Simulation summary

Formula, Symmetry, System, Method, Result, experimental value
AlSi2C2N, P3m1, -, HSE06, calculated band gap 1.8 eV, -
KInAs4, Pnma, -, r2SCAN, density 4.47 g/cm³; cohesive energy 2.81 eV/atom, -
ZrGeO4, I41/amd, -, r2SCAN, "mean linear thermal expansion at 300 K in the full quasi-harmonic approximation by r2SCAN 2.7 10⁻⁶/K; share of the positive part of the expansion at 300 K that modes with a negative Grüneisen parameter cancel, by r2SCAN 26 %", -
MgAl2Se4, R-3m, -, r²SCAN+rVV10, bulk modulus 36 GPa, -
BaNb2O6, R3m, -, r2SCAN, volume 14 Å³/atom, BaNb2O6 (P21/c): volume 13.86 Å³/atom (diffraction)
Ag2GaAlSe4, I-4, -, r2SCAN, density 5.27 g/cm³; energy above competing phases 1 meV/atom; cohesive energy 3.42 eV/atom, -
9R-BaMnO3, R-3m, -, r²SCAN+U, net moment 0.0 μB/atom, -
Sc2Ti3Sn3, P63/mcm, -, r2SCAN, root-mean-square Fermi velocity 1.84 10⁵ m/s; plasma frequency along a 0.86 eV; plasma frequency along b 0.86 eV; plasma frequency along c 1.92 eV, -
zinc blende beryllium oxide, -, "temperature: 300, grain: 2", Boltzmann equation in r²SCAN, "mean lattice thermal conductivity at 300 K by the Boltzmann equation in r2SCAN 459.05 W/(m K); lattice thermal conductivity in its worst direction at 300 K by the Boltzmann equation in r2SCAN 459.05 W/(m K); ratio of the best direction's lattice thermal conductivity to the worst's at 300 K by the Boltzmann equation in r2SCAN 1.00; mean width of the phonons, as a share of their frequency, at 300 K by the Boltzmann equation in r2SCAN 0.16 %; share of the lattice thermal conductivity that is tunnelling between modes at 300 K by the Boltzmann equation in r2SCAN 0.24 %; mean lattice thermal conductivity in grains of 2 nm at 300 K by the Boltzmann equation in r2SCAN 8.41 W/(m K)", BeO (P63mc): thermal conductivity 220 W/(m K)
ScAlF6, R-3, temperature: 300, r2SCAN, lattice thermal conductivity in its best direction at 300 K by the Boltzmann equation in r2SCAN 6.86 W/(m K); mean lattice thermal conductivity with one isotope of each element at 300 K by the Boltzmann equation in r2SCAN 5.71 W/(m K); share of the heat-carrying phonons' scattering that is by four-phonon collisions at 300 K by the Boltzmann equation in r2SCAN 15.5 %; free path beyond which half of the heat is carried at 300 K by the Boltzmann equation in r2SCAN 6.1 nm; lattice thermal conductivity along a at 300 K by the Boltzmann equation in r2SCAN 5.13 W/(m K); lattice thermal conductivity along b at 300 K by the Boltzmann equation in r2SCAN 5.13 W/(m K), -
Be13SnTe14, P3m1, -, r²SCAN+rVV10, energy of formation -0.4 eV/atom, -
Ga4Sb3As, I-42m, -, r2SCAN, net moment 0.0 μB/atom, -
(10-1)-oriented Sr3In4Ga2As6 surface, P2/m, -, r2SCAN, surface energy 0.8 J/m2, -
CaCo3O(PO4)3, P21/m, -, r²SCAN+U, density 3.69 g/cm³; energy above competing phases 36 meV/atom, -
Ag2CdSiTe4, I-42m, temperature: 300, "Boltzmann equation in PET-MAD, on a structure that the potential relaxed and DFT didn't", share of the lattice thermal conductivity that is tunnelling between modes at 300 K by the Boltzmann equation in a learned potential 6.25 %; share of the heat-carrying phonons' scattering that is by four-phonon collisions at 300 K by the Boltzmann equation in a learned potential 21.8 %; free path beyond which half of the heat is carried at 300 K by the Boltzmann equation in a learned potential 69.1 nm; lattice thermal conductivity along a at 300 K by the Boltzmann equation in a learned potential 1.40 W/(m K); lattice thermal conductivity along b at 300 K by the Boltzmann equation in a learned potential 1.40 W/(m K); lattice thermal conductivity along c at 300 K by the Boltzmann equation in a learned potential 1.31 W/(m K), -
MgNb6O16, P1, temperature: 300, Boltzmann equation in r²SCAN, "mean lattice thermal conductivity in r2SCAN at 300 K 3.48 W/(m K); lattice thermal conductivity in its worst direction at 300 K by the Boltzmann equation in r2SCAN 3.17 W/(m K); ratio of the best direction's lattice thermal conductivity to the worst's at 300 K by the Boltzmann equation in r2SCAN 1.17; mean width of the phonons, as a share of their frequency, in r2SCAN at 300 K 3.0 %; share of the lattice thermal conductivity that is tunnelling between modes at 300 K by the Boltzmann equation in r2SCAN 26.18 %", -